{"formula": "ScAlSn", "sg": "I4/mmm", "xc": "HSE06 hybrid DFT", "calculated band gap [eV]": 0.00}
{"formula": "SiO2", "sg": "I-4, no. 82", "xc": "r2SCAN meta-GGA", "remark": "without LO-TO splitting", "highest-frequency Γ mode without LO–TO splitting [1/cm]": 1191, "experiment": "SiO2 (P42/mnm): highest zone-centre phonon 966.2 cm⁻¹ (Raman)"}
{"formula": "Sr4SbPBr2", "sg": "I-4m2, no. 119", "xc": "DFT-LDA", "enthalpy of formation [eV atom⁻¹]": -1.67}
{"formula": "KHBr2", "sg": "R-3m", "case": "-1.2% uniaxial strain along [1-100]", "xc": "r2SCAN meta-GGA", "cell volume per atom [A^3/atom]": 36.3}
{"formula": "PbB2ZrO6", "sg": "R-3, no. 148", "xc": "SevenNet-l3i5 (machine-learned potential)", "Voigt–Reuss–Hill shear modulus [GPa]": 42.16, "Hill-averaged Young's modulus [GPa]": 111.2, "elastic stiffness coefficient c11 [GPa]": 209.4, "elastic stiffness coefficient c12 [GPa]": 77.43, "elastic stiffness coefficient c13 [GPa]": 74.38, "elastic stiffness coefficient c33 [GPa]": 105.6}
{"formula": "BeHg3S4", "sg": "I-42m, no. 121", "case": "(001) biaxial strain, ε = -1%", "xc": "DFT (PBEsol)", "strain energy E_s [meV per atom]": 0.922, "average of the two in-plane principal stresses (tension taken as positive) [GPa]": -0.681}
{"formula": "V3Cu2", "sg": "I4/mmm, no. 139", "case": "4 GPa", "xc": "MACE-MPA-0 (machine-learned potential)", "cell volume per atom [A^3/atom]": 12.5}
{"formula": "CaFeCoSi2", "sg": "I-4m2, no. 119", "xc": "HSEsol", "N(E) within ~0.4 eV of E_F [states/eV per atom]": 0.341, "frequency of the highest optical mode at Γ in the computed cell [1/cm]": 448.3, "ΔH_mix relative to CaFe2Si2 (I4/mmm) and CaCo2Si2 (I4/mmm) [meV per atom]": 140.5}
{"formula": "Mg3TiPd4", "sg": "P4/mmm, no. 123", "xc": "r2SCAN meta-GGA", "cell volume per atom [A^3/atom]": 15.9}
{"formula": "Mg3Pd4In2", "sg": "P-3m1, no. 164", "case": "in the unit cell of Mg3Pd4Al2", "xc": "BEEF-vdW", "N(E) within ~0.2 eV of E_F [states/eV per atom]": 0.346}
{"formula": "Ba4Bi2O", "sg": "I4/mmm, no. 139", "xc": "r2SCAN meta-GGA", "cell volume per atom [A^3/atom]": 37.6}
{"formula": "MoPd4", "sg": "R-3m", "case": "-1.5% biaxial strain in the (0001) plane", "xc": "DFT (PBEsol)", "remark": "without LO-TO splitting", "highest-frequency Γ mode without LO–TO splitting [1/cm]": 245}
{"formula": "RbRhSe2", "sg": "R3m, no. 160", "xc": "GW (G₀W₀@r2SCAN)", "calculated band gap [eV]": 1.50}
{"formula": "ordered CdS0.8Te0.2", "sg": "P3m1, no. 156", "xc": "MACE-MPA-0 (machine-learned potential)", "lowest optical phonon frequency at Γ (imaginary shown as negative) [1/cm]": 14.19}
{"formula": "Hf2TiSnS4Se4", "sg": "C2/m", "xc": "SG4", "N(E) within ~0.4 eV of E_F [states/eV per atom]": 0.184}
{"formula": "In2SSe2", "sg": "Cc", "xc": "DFT (PBEsol)", "bulk modulus B_0 [GPa]": 24}